According to SevenNet-0 (machine-learned potential), Nb₃WO₈ (C2/m, #12) (remark: doubtful: it relaxed to a cell whose proportions differ from the given one's by over 8%) has a B0 of 188 GPa. According to DFT-PBEsol, TlIn (R-3m) has an average DOS within approximately ±0.2 eV of the Fermi level of 0.456 states/eV per atom, a mean magnitude of the group velocity on the Fermi surface of 12.20 10⁵ m/s, a Drude plasma energy ħω_p averaged over directions of 9.273 eV, a bare in-plane plasma frequency ωp,ab of 9.219 eV, an intraband plasma frequency ωp (E ∥ c) of 9.379 eV and a directionally averaged resistivity–mean free path product of 8.465 10⁻¹⁶ Ω m². According to DFT-PBEsol, EuCdZnP₂ (P3m1, #156) ((11-20) biaxial strain, ε = +3%) has a net spin moment of 1.40 μ_B/atom. At the PET-MAD-S 1.6 (machine-learned potential) level, Na8Al3InPb4 (P-6m2) shows a volume per atom of 28.2 A^3/atom. According to MACE-MPA-0 (machine-learned potential), CuPt-ordered In₀.₅Ga₀.₅Sb has a volume per atom of 33.0 A^3/atom. At the DFT-PBEsol level, CoB (Pnma, #62) ((001) biaxial strain, ε = -1.5%) shows a volume per atom of 7.4 A^3/atom. Experimentally, unstrained CoB (Pnma) has a volume of 7.86 Å³/atom (diffraction). According to DFT-PBE, CaNi₄O₈ (R-3m, #166) ((0001) biaxial strain, ε∥ = -3.6%, ε⊥ = 0) has a maximum spin magnetic moment on a single atom of 1.085 μB, a total energy per atom referenced to zero strain of 33.08 meV atom⁻¹ and an average in-plane normal stress (+ tensile, − compressive) of -12.21 GPa. According to SCAN, LiF₂H (R-3m, #166) ((0001) biaxial strain, ε = -2%) has a calculated band gap Eg of 9.26 eV. According to DFT-PBEsol, Ba₆N₂PSb (P4/mmm, #123) has a mass density of 5.239 g/cm³, an average nearest-neighbor distance of 2.925 Å, an a-axis length of 5.421 Å, a cell parameter along the c axis of 10.84 Å and an average nearest-neighbor distance at the 2-coordinate Ba site of 2.710 Å. According to HSE06@PBE, Ag₂BeSiO₄ (Pc, #7) has a calculated Eg (direct) of 2.786 eV. According to r2SCAN+D3(BJ), 2H-NbS2 (P63/mmc) has an average DOS within approximately ±0.2 eV of the Fermi level of 0.892 states/eV per atom, a VRH shear modulus G of 24.92 GPa, a VRH-averaged elastic modulus E of 64.72 GPa, an elastic stiffness constant C11 of 183.1 GPa, an elastic stiffness constant C12 of 71.58 GPa and an elastic stiffness constant C13 of 9.10 GPa. According to DFT (r2SCAN), NiCu3 (Cmmm) has an average DOS within approximately ±0.2 eV of the Fermi level of 0.484 states/eV per atom and a mean magnitude of the group velocity on the Fermi surface of 5.778 10⁵ m/s. At the CHGNet 0.3.0+D3(BJ) (machine-learned potential) level, NaCuO (I4/mmm, #139) (uniaxial strain ε = +1.5% along [100]) shows a volume per atom of 14.7 A^3/atom. As measured, unstrained NaCuO (I4/mmm) has a volume of 15.27 Å³/atom (diffraction). According to DFT-PBEsol, ZrNbF6 (I4/mmm) (on the lattice of ZrVF6) has an average nearest-neighbor distance of 2.018 Å and an average nearest-neighbor distance at the 6-coordinate Nb site of 2.017 Å. At the DFT-PBEsol level, zircon-type ZrSiO₄ shows an orientationally averaged effective hole mass (harmonic average) of 2.370 m0. According to PET-OMAD-S (machine-learned potential), HfNb₇N₈ (Pmmm, #47) has a lowest zone-center optical phonon frequency (negative if imaginary) of -270.0 cm⁻¹. At the DFT (r2SCAN) level, PdAuAg₆ (P4/mmm, #123) ((001) biaxial strain, ε = -1.6%) shows a volume per atom of 16.8 A^3/atom. At the LAK level, VCuBr₂F (P2/m, #10) (under an applied pressure of 10 GPa) shows a maximum spin magnetic moment on a single atom of 2.619 μB. According to HSEsol, cubic BaZrO₃ (Pm-3m, #221) has a calculated Eg (direct) of 4.909 eV. When it is measured, the smallest direct gap is 4.89 eV (cubic perovskite, UV-visible transmittance). According to PET-OMat-S (machine-learned potential), ordered Cd₀.₅Hg₀.₅S (P3m1, #156) (remark: without LO-TO splitting) has a top zone-centre optical mode of 274 cm⁻¹. At the DFT-PBE level, MgPdO₂ (Pmna, #53) shows an orientationally averaged effective hole mass (harmonic average) of 1.940 m0, a VRH shear modulus G of 35.01 GPa, a VRH-averaged elastic modulus E of 96.58 GPa, a Poisson's ratio (Hill) of 0.379 and a speed of sound (longitudinal, polycrystalline) of 5.748 km/s. At the DFT-PBE level, Fe₂AlB₂ (Cmmm, #65) ((100) biaxial strain, ε = +1%) shows a largest Al–ligand distance in the first coordination shell of 2.297 Å and a strain along the (100) plane normal of -0.597 %. At the MEAM (force field) level, MnFeCo (P3m1, #156) shows a VRH shear modulus G of 55.69 GPa, a VRH-averaged elastic modulus E of 151.1 GPa, an elastic stiffness constant C11 of 264.7 GPa, an elastic stiffness constant C12 of 132.8 GPa, an elastic stiffness constant C13 of 122.3 GPa and an elastic stiffness constant C33 of 293.5 GPa. At the PET-OMat-S+D3(BJ) (machine-learned potential) level, HgBe₃S₃Se (P3m1, #156) shows a lowest zone-center optical phonon frequency (negative if imaginary) of 36.71 cm⁻¹.